NbTi4C3N2 (#166), vanadium substituting for Ti (site 1 of 2), 1 out of 16
functional: PBEsol
density of states within about 0.4 eV of the Fermi level: 0.327 states/eV per atom

NaCl-type PuSb
functional: PBEsol
lattice constant a: 6.156 Å
density: 10.41 g/cm³
mean distance to the nearest neighbour: 3.078 Å
mean distance from Sb to its 6 nearest neighbours: 3.078 Å
expt.: a = 6.24 Å (300 K), density 9.86 g/cm³ (fcc)

ScCuSe2 (P3m1), (11-20) surface, 11.7 Å film
functional: HISS
electron affinity: 3.4 eV

CoFeSb4 (#10), (1 1 0) face, t_film = 8.4 Å
functional: HSE06
remark: doubtful
work function: 4.6 eV

Si2CGe (#26), neutral Si vacancy (site 4 of 4), periodic cell with 32 atoms
functional: HSE06
density of states within about 0.4 eV of the Fermi level: 0.167 states/eV per atom

Zn4YCa (#71)
functional: EV93
density of states within about 0.2 eV of the Fermi level: 0.583 states/eV per atom

SiSn (#58), (0 0 1) face, 10.6 Å slab, dangling bonds saturated with H
functional: MACE-MPA-0 (machine-learned potential)
surface energy relative to the bulk and H2 molecules: 0.209 J/m²

Ta3Ba4NaO12 (#229)
functional: HSE06+BSE
binding energy of the lowest direct exciton: 0.777 eV
energy of the lowest bright exciton: 4.162 eV
refractive index at 589 nm with excitons: 2.203

AlPt5 (#12), (1 0 0) face, t_film = 22.9 Å
functional: MEAM (force field)
surface energy: 2.3 J/m2

CaBaO2 (#62), (0 1 0) face, t_film = 9.2 Å
functional: rigid-ion Morse (force field)
surface energy: 1.1 J/m2

Ga2InAsSb2 (#8), (0 1 0) face, t_film = 4.3 Å
functional: LDA
electron affinity: 3.9 eV

Sc3CuO (Cmcm), (110) surface, 9.4 Å film
functional: PBEsol
calculated band gap: 0.0 eV

AlCd2AgS4 (#121), Ge substituting for Al, 1 out of 4
functional: r2SCAN+D3(BJ)-ATM
calculated widest gap near the Fermi level: 1.252 eV
calculated gap between filled and empty levels: 0.000 eV

delafossite CoPdO2, Hf substituting for Co, 1 out of 7
functional: r2SCAN
lattice constant a: 2.869 Å
lattice constant c: 18.02 Å
mean distance from the doped site to its 6 nearest neighbours: 2.059 Å
change in volume per atom: 4.607 %

Zn6MgTe7 (#160)
functional: PBEsol
lattice constant a: 4.318 Å
lattice constant c: 74.44 Å

hexagonal LaBr3 (#176), Cl substituting for Br, 1 out of 18
functional: HSE06
remark: doubtful: it includes the strain energy of another functional's geometry
substitution energy: -0.4 eV

Al3InB2As6 (#1), Ge substituting for B (site 1 of 2), 1 out of 4
functional: AM05
remark: doubtful: it includes the strain energy of another functional's geometry
substitution energy: -1.3 eV

Hf8C3N3 (#2)
functional: HSE06
density of states within about 0.4 eV of the Fermi level: 0.372 states/eV per atom

Ni4IrNb (#216), neutral Ni-on-Ir antisite defect, 24-atom host supercell, chemical potentials taken from the elemental phases
functional: HSE06
remark: doubtful: it includes the strain energy of another functional's geometry
defect formation energy: 0.7 eV

AlMo2Ti3 (#123)
functional: HSE06
calculated band gap: 0.0 eV

Li4CuNBr2 (Immm), S substituting for Br, 1 in 10
functional: r2SCAN+D3(BJ)
net spin moment of the cell: 1 μB
largest spin moment on one atom: 0.120 μB

AlGa3Zn3 (#148), neutral Al vacancy, 28-atom host supercell, chemical potentials taken from the elemental phases
functional: r2SCAN+SOC
remark: doubtful: it includes the strain energy of another functional's geometry
defect formation energy: 0.3 eV

Ga2Zn5La (#71), (0 1 0) face, t_film = 14.1 Å
functional: r2SCAN
work function: 4.1 eV

Hf2ZrIr9 (P4/mmm), Na substituting for Hf, 1 in 4
functional: PET-OMat-S (machine-learned potential)
substitution energy: 5.3 eV

MnSc3S6 (#146), Hf substituting for Sc (site 1 of 3), 1 out of 9
functional: r2SCAN
spin polarisation near the Fermi level: 98.40 %
net spin moment of the cell: 13 μB
largest spin moment on one atom: 4.303 μB

Ga4CoRh2La (#166), (11-20) face, t_film = 4.2 Å
functional: PBEsol
surface energy: 1.4 J/m2

AgKF4 (#140), neutral Ag interstitial, periodic cell with 24 atoms
functional: PBEsol
largest shift of a host atom: 0.260 Å

Al2Co3Ti5 (#123), (1 1 0) face, t_film = 8.1 Å
functional: PET-OMat-S (machine-learned potential)
surface energy: 1.6 J/m2

CuAg2Au5 (#139), (1 0 0) face, t_film = 10.0 Å
functional: PBEsol
calculated band gap: 0.0 eV

TeP2O6Cl2 (P-3)
functional: r2SCAN+rVV10
energy of formation: -1.7 eV/atom

MgHf2C (R-3m)
functional: TM
calculated band gap: 0.0 eV

uraninite (UO2), neutral O interstitial, O-rich environment, 24 atoms per supercell
functional: r2SCAN
remark: doubtful: the cell isn't fully relaxed
defect formation energy: -4.0 eV